Benchmark for Ba4Sm4Zn3PtO15 (P63mc)

Volume
- calculated, r2SCAN: 14.69 Å³/atom
- measured: 14.79 Å³/atom (diffraction)